Relaxed structures from a DFT study of Ta on Zr's site in PbZrO3 (Pbam)

They can include metastable forms and reference structures, such as a clean host or a free molecule. Learned potentials proposed many of the starting structures, and made any amorphous part.

A periodic cell (O48Pb16TaZr15, charge -1), relaxed in r2SCAN:
80
Lattice="-5.9157 0 8.2202 5.9157 0 8.2202 0 11.8259 0" pbc="T T T"
O -0.156 9.001 1.694
O 0.289 2.828 1.835
Ta 1.365 4.51 2.088
O -0.519 5.262 2.094
Zr -1.318 7.274 2.096
Zr 1.488 10.407 2.086
O 0.022 0.038 2.439
Pb 1.603 7.374 3.841
O 1.416 4.274 4.024
Pb -1.743 4.393 4.025
O -1.297 1.869 4.136
O -1.372 7.599 4.104
O 1.267 9.986 4.135
Pb 1.141 1.466 4.178
Pb -1.225 10.238 4.358
O -0.005 0.008 5.836
O 3.005 5.862 5.813
O -2.995 5.955 5.851
O -2.99 0.044 5.973
O 2.945 11.819 6.002
O -2.987 8.867 6.071
Zr -1.558 1.491 6.192
Zr 4.362 1.47 6.174
O 3.072 3.04 6.157
Zr 1.435 4.478 6.192
O 0.006 5.915 6.156
Zr -1.449 7.339 6.245
Zr -4.378 10.328 6.205
Zr 1.567 10.314 6.178
O 0.175 2.834 6.421
O -0.189 9.032 6.404
O -2.813 3.08 6.521
O 2.887 8.798 6.57
O -1.212 1.144 8.241
O 4.697 1.25 8.235
Pb 1.162 1.541 8.224
Pb -4.669 1.578 8.24
O 1.817 4.691 8.229
Pb 4.674 10.229 8.212
O -4.653 10.727 8.23
O 1.186 10.69 8.232
Pb 4.27 4.397 8.284
O -4.245 4.736 8.34
O 4.211 6.941 8.258
O -1.787 7.138 8.267
Pb -1.161 10.277 8.261
Pb -1.737 4.403 8.376
Pb 1.823 7.399 8.357
Pb -4.371 7.411 8.563
O 0.114 2.869 9.984
O -0.128 8.968 10.004
O -2.898 3.096 10.105
O 2.898 8.774 10.058
O 3.174 3.119 10.177
O -3.173 8.678 10.249
Zr 4.397 1.444 10.297
Zr -1.566 1.484 10.31
Zr 1.443 4.434 10.305
O 0.004 5.884 10.324
Zr -1.389 7.364 10.319
Zr 1.578 10.353 10.293
O 2.941 0.042 10.428
O -2.955 11.818 10.472
O -2.863 5.757 10.624
O -0.022 11.82 10.614
O 2.852 6.001 10.66
O -1.277 1.823 12.324
O 1.269 10.018 12.315
Pb -1.129 10.367 12.315
Pb 1.151 1.438 12.403
O 1.536 4.109 12.365
Pb -1.721 4.464 12.436
Pb 1.77 7.381 12.422
O -1.324 7.671 12.356
O -0.016 11.808 13.995
O -0.022 5.865 14.306
Zr 1.449 4.454 14.407
Zr -1.447 7.364 14.371
O 0.202 2.8 14.603
O -0.149 8.983 14.697

A periodic cell (O48Pb16TaZr15, charge -1), relaxed in r2SCAN with forces of up to 0.14 eV/Å left:
80
Lattice="-5.9157 0 8.2202 5.9157 0 8.2202 0 11.8259 0" pbc="T T T"
O 0.124 2.991 1.686
O -0.21 9.043 1.817
O 0.083 5.923 1.941
Zr -1.413 7.375 2.012
Ta 1.409 4.484 2.065
O 0.042 0.049 2.396
O 1.095 4.277 3.96
O -1.286 1.878 4.069
O -1.559 7.645 4.094
O 1.296 9.988 4.075
Pb -1.119 10.329 4.067
Pb 1.191 1.513 4.158
Pb -1.702 4.392 4.18
Pb 1.82 7.436 4.202
O -0.012 11.811 5.752
O -2.982 0.033 5.932
O -2.955 5.911 5.91
O 2.87 6.022 5.911
O 2.926 0.065 5.953
Zr 1.608 4.367 6.082
O -0.006 5.835 6.118
Zr -1.382 7.332 6.141
Zr -4.362 10.354 6.14
Zr -1.517 1.456 6.158
Zr 4.349 1.528 6.15
O 2.836 8.807 6.187
Zr 1.558 10.356 6.153
O -2.724 3.125 6.317
O 0.242 2.773 6.358
O -3.074 8.778 6.41
O -0.152 8.974 6.37
O 2.997 2.892 6.927
Pb -1.687 4.443 8.096
O 4.776 1.097 8.217
O -1.349 1.185 8.2
Pb -4.736 1.579 8.196
Pb 1.326 1.617 8.214
O 1.724 4.822 8.234
O -1.769 7.016 8.223
Pb 1.648 7.239 8.197
O 4.11 7.217 8.206
Pb -4.148 7.434 8.165
Pb -1.198 10.253 8.193
Pb 4.741 10.299 8.162
O 1.229 10.579 8.202
O -4.716 10.685 8.203
O -4.115 4.626 8.269
Pb 4.143 4.385 8.404
O 0.134 2.858 9.91
O 3.044 3.009 10.032
O -3.144 8.723 10.004
O -0.272 9.053 10.054
Zr -1.532 1.478 10.238
O 0.267 6.225 10.215
O 2.72 8.657 10.202
Zr 1.529 10.336 10.245
Zr 4.378 1.44 10.268
O -2.947 3.062 10.307
Zr 1.348 4.464 10.319
Zr -1.433 7.357 10.286
Zr -4.359 10.367 10.256
O 3 11.771 10.417
O -2.9 11.783 10.453
O 0.016 0.013 10.602
O -3.041 5.84 10.569
O 3.051 5.833 10.567
Pb 1.835 7.411 12.194
O -1.2 1.786 12.308
O 1.626 4.121 12.342
Pb -1.732 4.239 12.266
O -1.628 7.676 12.306
O 1.292 9.993 12.318
Pb -1.165 10.381 12.305
Pb 1.176 1.419 12.356
O -0.013 0.003 14.036
O 0.008 5.918 14.341
Zr 1.422 4.472 14.374
Zr -1.413 7.377 14.385
O 0.153 2.841 14.614
O -0.141 8.991 14.617

A periodic cell (O48Pb16TaZr15, charge -3), relaxed in r2SCAN with forces of up to 0.14 eV/Å left:
80
Lattice="-5.9157 0 8.2202 5.9157 0 8.2202 0 11.8259 0" pbc="T T T"
O 0.053 3.02 1.568
O -0.147 8.934 1.833
O 0.067 5.891 2.026
Zr -1.383 7.343 2.025
Zr -1.462 1.45 2.071
Ta 1.471 4.386 2.097
O -0.083 11.706 2.291
O -1.397 1.846 4.094
Pb 1.774 2.178 4.057
Pb -1.694 4.435 4.067
O 0.772 4.408 4.07
O -1.573 7.578 4.115
O 1.302 9.986 4.109
Pb -1.1 10.41 4.142
Pb 1.718 7.442 4.237
O 3.028 5.801 5.784
O -0.041 11.738 5.894
O -2.834 5.761 5.952
O -2.907 11.766 6.004
Zr -1.456 1.46 6.118
Zr 1.486 4.413 6.144
O 3.116 11.65 6.131
Zr 4.33 1.482 6.2
O 0.172 6.095 6.21
Zr -1.422 7.363 6.194
O 2.627 8.602 6.233
Zr -4.38 10.369 6.167
Zr 1.54 10.382 6.163
O -3.21 8.672 6.271
O -0.227 9.013 6.35
O -2.907 2.939 6.46
O 0.023 2.958 6.61
O 3.064 2.958 6.92
Pb -4.619 1.664 8.126
Pb -1.734 4.363 8.069
O -1.202 1.023 8.199
O 4.724 1.052 8.213
O 1.71 4.844 8.244
O 4.08 7.218 8.2
Pb 1.629 7.316 8.2
Pb -1.212 10.344 8.167
O 1.219 10.54 8.227
O -4.71 10.568 8.206
Pb 1.311 1.645 8.258
O -4.226 4.736 8.259
O -1.824 7.175 8.251
Pb -4.231 7.362 8.263
Pb 4.724 10.373 8.296
Pb 4.23 4.366 8.361
O -2.819 2.996 9.63
O 0.127 2.865 9.997
O 3.071 3.017 10.011
O -3.211 8.664 10.127
O -0.246 9.04 10.113
Zr -1.536 1.445 10.187
O 2.757 8.694 10.25
Zr 1.389 4.497 10.294
O 0.11 6.088 10.297
Zr -1.451 7.414 10.298
Zr -4.372 10.369 10.286
Zr 1.545 10.366 10.268
O -2.842 11.699 10.323
O 2.968 0.001 10.407
O 0.064 0.036 10.618
O -3.008 5.733 10.593
O 3.021 5.839 10.558
Pb 1.139 1.479 12.313
O -1.352 1.737 12.297
O 1.536 4.138 12.342
Pb -1.823 4.367 12.311
Pb 1.862 7.517 12.26
O -1.666 7.717 12.33
O 1.285 9.992 12.329
Pb -1.151 10.362 12.364
O 0.071 0.079 14.019
Zr 1.396 4.496 14.37
O 0.134 6.092 14.389
Zr -1.432 7.394 14.387
O -0.293 9.096 14.532
O 0.067 2.902 14.635

A periodic cell (O48Pb16TaZr15, charge -3), relaxed in r2SCAN with forces of up to 0.24 eV/Å left:
80
Lattice="-5.9157 0 8.2202 5.9157 0 8.2202 0 11.8259 0" pbc="T T T"
O -0.117 8.965 1.853
Zr -1.328 7.33 2.038
Zr -1.468 1.461 2.052
O 0.154 5.857 2.114
O -0.021 0.022 2.372
O -0.011 2.999 2.409
Pb 1.464 1.653 3.86
Pb -1.528 4.223 3.88
O 1.846 4.159 3.959
O -1.841 1.752 4.126
Pb 1.775 7.272 4.139
O -1.591 7.701 4.092
O 1.342 10.065 4.105
Pb -1.058 10.332 4.128
O 0.101 5.941 5.793
O 0.12 2.876 5.948
O -2.994 5.995 5.92
O -0.112 11.734 5.862
O 2.847 6.093 5.985
Zr 1.476 4.397 6.145
O -2.949 -0.001 6.185
O 2.941 0.047 6.167
Zr -1.446 1.501 6.157
Zr -4.405 4.416 6.216
Zr -1.33 7.302 6.159
Zr -4.351 10.367 6.157
Zr 1.573 10.398 6.151
O 3.092 3.084 6.367
O -3.054 8.766 6.365
O -0.095 8.951 6.366
O 2.899 8.876 6.508
O -2.92 2.944 6.625
Pb -4.538 1.589 8.046
Pb 1.887 7.401 8.116
Pb 4.732 10.15 8.144
Pb -1.204 10.347 8.126
O -1.086 1.23 8.226
O 4.688 1.588 8.225
Pb 4.338 4.237 8.186
O 1.624 4.657 8.191
O -1.609 7.155 8.234
O 4.257 7.169 8.225
Pb -4.03 7.397 8.155
O -4.688 10.589 8.22
O 1.16 10.746 8.218
O -5.037 4.024 8.289
Pb 1.391 1.406 8.371
Pb -1.789 4.464 8.473
O -3.469 2.462 10.017
O -3.059 8.779 9.992
O 2.896 8.828 10.008
O 3.181 3.177 10.086
Ta -4.31 4.411 10.149
O -0.11 9.021 10.061
O 2.836 0.154 10.191
Zr -1.501 1.536 10.238
Zr 1.466 4.468 10.238
Zr -4.32 10.351 10.231
O 0.413 2.645 10.314
Zr -1.374 7.467 10.311
Zr 1.559 10.335 10.28
O -2.833 11.706 10.362
O 0.003 5.928 10.491
O 2.958 5.971 10.535
O -3.053 6.06 10.644
O -0.049 11.808 10.626
Pb -1.642 4.386 11.965
Pb 1.423 1.637 12.303
O -1.701 1.708 12.281
O 1.394 10.058 12.32
Pb -1.157 10.526 12.252
O 1.729 4.139 12.36
Pb 1.914 7.311 12.377
O -1.6 7.768 12.35
O -0.085 11.751 14.089
O 0.17 2.792 14.199
Zr -1.494 1.506 14.332
Zr -1.349 7.326 14.343
O 0.104 5.935 14.359
O -0.092 8.931 14.667

A periodic cell (O48Pb16TaZr15, charge -3), relaxed in r2SCAN with forces of up to 0.13 eV/Å left:
80
Lattice="-5.9157 0 8.2202 5.9157 0 8.2202 0 11.8259 0" pbc="T T T"
O -0.114 8.979 1.725
Zr -1.412 1.457 1.987
O 0 3.171 2.063
Ta 1.44 4.449 2.072
O 0.137 5.974 2.105
Zr -1.359 7.357 2.072
O -0.052 11.804 2.521
Pb -1.648 4.12 4.047
O -1.302 1.828 4.143
O 1.423 4.424 4.091
O -1.634 7.644 4.105
O 1.479 10.04 4.107
Pb 1.087 1.416 4.221
Pb 1.766 7.235 4.167
Pb -1.256 10.427 4.269
O -2.76 11.617 5.741
O 0.033 0.025 5.761
O 2.961 5.974 5.859
O 3.103 3.175 6.05
O -3.083 6.085 6.002
O 0.195 6.124 6.008
O 2.879 0.086 6.082
O -2.731 3.256 6.051
Zr 1.553 10.314 6.137
Zr -4.357 10.409 6.133
Zr 1.398 4.455 6.176
Zr -1.393 7.328 6.168
O -3.127 8.79 6.349
O -0.205 9.071 6.269
Zr -1.66 1.448 6.385
O 2.855 8.789 6.435
O 0.077 2.899 6.455
Pb 1.382 1.322 8.141
Pb -1.623 4.048 8.103
Pb 4.267 4.133 8.141
Pb -4.102 7.468 8.084
O -0.916 0.728 8.2
Pb -4.443 1.358 8.197
O 4.104 1.697 8.188
O 1.84 4.651 8.201
O 4.203 7.185 8.23
O -1.653 7.403 8.221
Pb -1.266 10.137 8.229
Pb 4.752 10.146 8.169
O -4.628 10.643 8.201
O 1.255 10.607 8.223
O -4.232 4.483 8.339
Pb 1.864 7.368 8.311
Zr -1.576 1.526 10.04
O 2.893 8.841 10.035
O 0.205 2.815 10.08
O -3.075 8.813 10.079
O -0.178 9.046 10.161
O -3.015 0.08 10.261
Zr 1.461 4.466 10.268
O 0.035 5.957 10.31
Zr -1.436 7.321 10.275
Zr -4.374 10.338 10.296
Zr 1.586 10.365 10.263
O 2.93 0.107 10.389
O 3.143 3.151 10.373
O -3.001 3.121 10.481
O -3.016 5.926 10.533
O 2.889 6.054 10.469
O 0.024 0.039 10.621
Pb 1.129 1.533 12.057
Pb -1.13 10.283 12.12
O -1.3 1.801 12.265
O 1.428 4.343 12.334
O -1.568 7.737 12.327
O 1.275 10.043 12.319
Pb -1.782 4.212 12.36
Pb 1.839 7.273 12.364
O 0 0.041 14.185
Zr -1.495 1.441 14.322
Zr 1.434 4.424 14.388
O 0.04 5.954 14.391
Zr -1.406 7.352 14.369
O 0.047 2.942 14.583
O -0.118 8.978 14.669

A periodic cell (O48Pb16TaZr15, charge -2, atomic moments summing to 0.7 μB), relaxed in r2SCAN with forces of up to 0.15 eV/Å left:
80
Lattice="-5.9157 0 8.2202 5.9157 0 8.2202 0 11.8259 0" pbc="T T T"
O 0.241 2.775 1.751
O -0.27 9.091 1.849
Ta 1.151 4.6 2.067
Zr -1.362 7.316 2.058
O 0.569 6.519 2.155
O 0.006 11.824 2.471
Pb -1.486 4.376 3.811
O 1.403 4.209 4.032
Pb 1.2 1.499 4.112
O -1.247 1.858 4.106
Pb 1.779 7.386 4.108
O -1.595 7.615 4.102
O 1.315 9.955 4.125
Pb -1.132 10.323 4.139
O 0.043 0.017 5.808
O 2.976 5.858 5.807
O 0.059 5.95 6.032
O -3.054 5.985 5.961
O 3.052 11.72 5.982
O -2.918 11.808 5.977
Zr -1.54 1.506 6.15
O 2.946 2.904 6.054
Zr 4.378 1.494 6.184
Zr 1.46 4.436 6.207
Zr -1.403 7.321 6.179
Zr 1.564 10.342 6.177
Zr -4.347 10.351 6.158
O -3.071 8.787 6.308
O 0.119 2.837 6.434
O -0.181 8.996 6.402
O 2.801 8.721 6.477
O -2.925 2.962 6.574
O -1.199 1.104 8.218
O 4.658 1.086 8.226
Pb -4.612 1.599 8.202
Pb 1.157 1.578 8.186
O 1.678 4.642 8.227
O 4.196 7.025 8.245
O -1.773 7.096 8.226
Pb -4.186 7.364 8.161
Pb -1.186 10.242 8.204
Pb 4.679 10.241 8.188
O -4.71 10.61 8.209
O 1.192 10.677 8.223
O -4.26 4.751 8.302
Pb 1.781 7.381 8.294
Pb -1.867 4.398 8.426
Pb 4.519 4.411 8.477
O 0.155 2.787 10.011
O 2.833 8.744 10.02
O -0.136 8.929 9.99
O -2.884 3.017 10.114
O -3.142 8.709 10.105
O 3.192 3.109 10.227
Zr -1.569 1.422 10.275
Zr 4.397 1.394 10.262
Zr 1.42 4.43 10.285
O -0.032 5.875 10.349
Zr -1.439 7.354 10.291
Zr -4.401 10.316 10.264
Zr 1.542 10.315 10.281
O -2.973 11.787 10.441
O 2.95 11.812 10.464
O -2.912 5.761 10.558
O 2.872 5.971 10.59
O -0.008 11.785 10.645
Pb 1.128 1.443 12.276
O -1.263 1.788 12.31
O 1.303 4.122 12.346
Pb -1.868 4.362 12.259
O -1.582 7.666 12.335
O 1.327 9.961 12.318
Pb 1.837 7.327 12.37
Pb -1.147 10.361 12.416
O 0.024 -0.001 13.971
Zr 1.467 4.415 14.33
O 0.026 5.909 14.372
Zr -1.422 7.308 14.381
O -0.194 8.991 14.581
O 0.136 2.82 14.717

A periodic cell (O96Pb32TaZr31, charge -2, atomic moments summing to 0.7 μB), relaxed in r2SCAN:
160
Lattice="0 11.8259 -8.2202 0 -11.8259 -8.2202 -11.8314 0 -8.2202" pbc="T T T"
O -8.928 0.008 -22.425
O -10.542 -1.844 -20.564
Pb -10.664 1.448 -20.637
O -10.359 4.196 -20.596
O -11.809 0.033 -18.889
O -5.92 0.005 -18.87
O -8.853 -0.035 -18.671
O -11.813 5.944 -18.584
Zr -10.411 -7.381 -18.52
Zr -10.301 -1.464 -18.503
Zr -7.484 1.474 -18.505
Zr -10.416 4.46 -18.506
O -9.058 -3.073 -18.34
O -5.775 2.819 -18.286
O -6.09 -2.827 -18.244
O -11.703 2.868 -18.194
O -8.78 3.028 -18.249
Pb -7.129 -1.528 -16.468
Pb -4.73 1.54 -16.476
Pb -10.642 1.567 -16.475
Pb -7.685 4.422 -16.48
Pb -10.1 7.437 -16.454
Pb -10.561 -10.266 -16.428
O -10.226 -7.049 -16.389
O -7.729 -4.719 -16.434
Pb -10.15 -4.368 -16.377
O -10.637 -1.179 -16.45
O -4.763 -1.097 -16.437
O -7.101 1.131 -16.44
O -1.214 1.143 -16.438
O -10.062 4.778 -16.438
O -7.692 7.02 -16.439
Pb -7.782 -7.407 -16.3
O -11.568 -9.056 -14.65
O -11.66 2.832 -14.681
O -8.844 -8.761 -14.583
O -9.108 -3.115 -14.565
O -3.14 -3.063 -14.646
O -6.126 -2.81 -14.637
O -5.691 2.749 -14.621
O -8.672 3.116 -14.615
O -9.04 8.755 -14.648
O -2.709 3.148 -14.457
Zr -7.505 -10.346 -14.379
Zr -4.526 -7.365 -14.386
Ta -10.642 -7.243 -14.366
Zr -7.364 -4.431 -14.384
Zr -4.403 -1.495 -14.38
Zr -10.321 -1.442 -14.394
Zr -1.549 1.403 -14.403
Zr -7.465 1.474 -14.381
Zr -4.499 4.435 -14.383
Zr -10.42 4.459 -14.369
Zr -7.353 7.383 -14.384
Zr -10.321 10.332 -14.393
O -11.264 -5.312 -14.259
O -5.917 -5.872 -14.221
O -8.876 -0.002 -14.225
O -3.016 0.036 -14.228
O -6.014 5.838 -14.213
O -8.82 -6.045 -14.1
O -3.06 5.994 -14.072
O -2.989 -5.896 -14.002
O -11.82 0.018 -13.989
O -5.95 -0.009 -13.953
O -0.022 -0.002 -13.999
O -8.907 5.93 -13.997
Pb -1.483 4.381 -12.66
O -4.355 -7.721 -12.354
Pb -7.772 -7.343 -12.415
Pb -10.069 -4.343 -12.352
Pb -4.783 1.493 -12.364
Pb -7.605 4.506 -12.371
Pb -4.776 -10.288 -12.273
O -7.257 -10.013 -12.333
Pb -1.85 -7.44 -12.276
Pb -4.18 -4.516 -12.325
O -7.545 -4.123 -12.333
O -1.636 -4.058 -12.327
O -10.519 -1.866 -12.33
O -4.596 -1.843 -12.322
Pb -1.169 -1.51 -12.259
Pb -7.077 -1.426 -12.288
Pb -10.687 1.476 -12.299
O -7.244 1.88 -12.318
O -1.258 1.878 -12.348
O -10.275 4.078 -12.328
O -4.606 4.118 -12.319
Pb -4.114 7.31 -12.333
Pb -10.043 7.374 -12.281
O -7.54 7.725 -12.332
O -4.597 9.993 -12.331
Pb -7.064 10.389 -12.324
O -2.991 -5.898 -10.682
O -8.818 -5.984 -10.589
O -5.922 0.011 -10.64
O -8.897 5.906 -10.632
O -5.88 -5.873 -10.465
O 0 -5.901 -10.466
O -8.867 -0.006 -10.451
O -2.923 -0.031 -10.463
O -3.093 6.033 -10.524
O -5.975 5.89 -10.393
Zr -1.55 -10.325 -10.263
O -2.895 -8.831 -10.289
Zr -7.333 -4.461 -10.28
Zr -1.439 -4.47 -10.29
Zr -10.296 -1.454 -10.267
Zr -4.375 -1.47 -10.275
Zr -7.465 1.508 -10.258
Zr -1.544 1.488 -10.295
Zr -4.487 4.44 -10.312
Zr -7.354 7.38 -10.266
Zr -1.432 7.356 -10.276
Zr -4.369 10.365 -10.282
Zr -4.475 -7.384 -10.227
O -0.232 -2.799 -10.081
O -9.052 -3.077 -10.001
O -3.147 -3.096 -9.97
O -6.114 -2.811 -10.027
O -11.64 2.797 -10.045
O -5.785 2.834 -9.953
O -8.754 3.074 -9.953
O -3.092 8.803 -10.009
O -0.192 8.997 -10.02
O -2.891 2.996 -9.923
Pb -4.162 7.372 -8.299
Pb -1.244 10.25 -8.257
O -4.28 -7.13 -8.208
O -1.707 -4.802 -8.209
Pb -4.137 -4.395 -8.155
Pb -7.115 -1.516 -8.214
Pb -1.27 -1.536 -8.218
O -10.658 -1.137 -8.225
O -4.726 -1.144 -8.221
O -7.169 1.128 -8.206
O -1.191 1.12 -8.231
Pb -4.729 1.584 -8.218
Pb -1.776 4.359 -8.228
O -4.165 4.793 -8.201
O -1.778 7.057 -8.211
Pb -1.381 -7.372 -7.912
O -3.08 -3.049 -6.443
O -6.057 -2.871 -6.43
O -0.257 -2.732 -6.414
O -5.825 2.873 -6.436
O -2.812 3.072 -6.41
O -0.191 8.991 -6.436
Zr -1.363 -4.483 -6.161
Zr -4.374 -1.459 -6.157
Zr -1.537 1.471 -6.174
Zr -1.448 7.371 -6.153
O -2.932 -0.016 -6
O -0.017 5.916 -6.026
O -5.954 -0.014 -5.819
O -1.601 -4.172 -4.121
Pb -1.182 -1.445 -4.114
O -1.289 1.832 -4.13
O -0.013 -0.02 -2.474
O -2.935 -0.018 -2.224

A periodic cell (O48Pb16TaZr15, charge -2, atomic moments summing to 0.6 μB), relaxed in r2SCAN with forces of up to 0.12 eV/Å left:
80
Lattice="-5.9157 0 8.2202 5.9157 0 8.2202 0 11.8259 0" pbc="T T T"
O -0.141 8.972 1.71
O 0.037 3.085 2.079
Ta 1.401 4.43 2.123
O 0.078 5.92 2.111
Zr -1.407 7.358 2.084
O -0.035 0.034 2.448
Pb -1.744 4.172 4.107
O 1.412 4.355 4.124
O -1.643 7.7 4.115
O 1.412 10.052 4.11
Pb 1.074 1.421 4.188
O -1.337 1.815 4.189
Pb 1.78 7.281 4.175
Pb -1.261 10.401 4.33
O 0.026 0.03 5.782
O -3.06 6.026 5.946
O 2.914 5.964 5.852
O -2.825 11.642 5.9
O 2.909 0.046 6.058
O -2.753 3.226 6.077
O 0.093 6.034 6.08
Zr 4.402 1.454 6.176
O 3.134 3.158 6.156
Zr 1.393 4.451 6.21
Zr -1.431 7.334 6.186
Zr -4.394 10.35 6.166
Zr 1.545 10.336 6.164
O -0.241 9.079 6.27
Zr -1.609 1.456 6.383
O -3.165 8.754 6.398
O 0.104 2.872 6.524
O 2.799 8.757 6.454
O -0.894 0.74 8.247
Pb 1.315 1.373 8.226
Pb -4.325 1.509 8.227
O 4.348 1.518 8.242
Pb -1.722 4.041 8.205
O 1.85 4.71 8.232
O 4.145 7.057 8.245
O -1.687 7.339 8.242
Pb -4.117 7.462 8.219
Pb 4.726 10.223 8.217
O 1.227 10.592 8.242
O -4.689 10.714 8.211
Pb 4.216 4.23 8.266
Pb 1.809 7.39 8.29
Pb -1.267 10.162 8.25
O -4.251 4.43 8.352
O 0.145 2.847 9.994
O 2.86 8.808 10.03
Zr -1.552 1.497 10.148
O -3.141 8.786 10.057
O -0.206 9.029 10.175
O -2.998 0.057 10.291
Zr 4.389 1.444 10.3
O 3.134 3.157 10.287
Zr 1.407 4.463 10.29
Zr -1.45 7.335 10.301
Zr 1.545 10.343 10.296
Zr -4.411 10.354 10.297
O 2.896 0.068 10.441
O 0.013 5.963 10.389
O -2.965 3.146 10.484
O -3.068 5.935 10.557
O 2.892 6.013 10.555
O 0.006 0.022 10.689
Pb -1.155 10.341 12.216
Pb 1.088 1.494 12.306
O -1.3 1.828 12.288
O 1.457 4.265 12.336
O 1.293 9.986 12.347
Pb -1.795 4.248 12.402
Pb 1.811 7.282 12.361
O -1.652 7.728 12.353
O -0.025 0.004 14.053
Zr 1.412 4.438 14.404
O -0.02 5.907 14.354
Zr -1.437 7.348 14.402
O 0.151 2.839 14.521
O -0.177 8.975 14.713

A periodic cell (O48Pb16TaZr15, charge -2, atomic moments summing to 0.7 μB), relaxed in r2SCAN with forces of up to 0.19 eV/Å left:
80
Lattice="-5.9157 0 8.2202 5.9157 0 8.2202 0 11.8259 0" pbc="T T T"
O -0.153 8.909 1.807
Zr -1.415 7.325 2.047
O -0.011 5.814 2.096
O 0.218 2.74 2.233
O -0.117 11.716 2.342
O 1.607 4.144 3.958
Pb 1.755 7.23 3.976
O -1.506 1.73 4.142
Pb 1.192 1.687 4.143
Pb -1.817 4.336 4.069
O -1.62 7.702 4.083
O 1.295 9.974 4.107
Pb -1.142 10.364 4.155
O -2.959 5.896 5.771
O 2.89 5.923 5.768
O -0.058 11.751 5.825
O -0.038 5.856 6.002
O -2.934 11.758 6.034
Zr 4.375 1.456 6.143
O 3.075 3.039 6.106
Zr -1.407 7.354 6.141
Zr 1.534 10.346 6.143
O 2.945 11.809 6.109
Zr -1.551 1.428 6.177
O 0.19 2.753 6.197
Zr 1.449 4.425 6.153
Zr -4.388 10.38 6.165
Zr -4.458 4.434 6.296
O -3.162 8.686 6.271
O -0.164 8.964 6.403
O -2.794 3.059 6.513
O 2.801 8.755 6.483
O -1.095 1.17 8.214
Pb 1.251 1.521 8.205
O 4.649 1.617 8.223
Pb -1.581 4.503 8.221
O 1.484 4.515 8.195
O -3.833 5.123 8.243
O -1.718 7.107 8.2
O 4.177 7.08 8.21
Pb -4.179 7.552 8.225
Pb 4.742 10.147 8.209
Pb -1.163 10.261 8.25
O -4.659 10.394 8.212
O 1.159 10.691 8.207
Pb -4.68 1.86 8.253
Pb 4.564 4.252 8.291
Pb 1.784 7.469 8.251
O -2.788 3.093 9.991
Ta -4.516 4.358 10.02
O 2.843 8.796 9.95
O -0.093 8.878 9.971
O -3.106 8.734 10.108
Zr -1.543 1.42 10.249
O 0.258 2.705 10.197
O 3.229 3.174 10.191
O 2.855 0.075 10.291
Zr 4.371 1.426 10.307
Zr 1.454 4.434 10.253
Zr -1.422 7.35 10.282
Zr -4.391 10.372 10.279
Zr 1.524 10.352 10.281
O -3.001 0.005 10.389
O -0.089 5.793 10.387
O -0.13 11.669 10.549
O -3.029 5.886 10.594
O 2.874 5.967 10.591
O -1.398 1.683 12.28
Pb 1.146 1.672 12.338
Pb -1.909 4.353 12.258
O -1.624 7.673 12.321
O 1.299 9.986 12.31
O 1.675 4.087 12.378
Pb 1.813 7.354 12.443
Pb -1.155 10.377 12.359
O -0.087 11.722 14.083
O 0.192 2.753 14.296
O -0.003 5.859 14.353
Zr -1.448 7.324 14.371
O -0.201 8.936 14.578
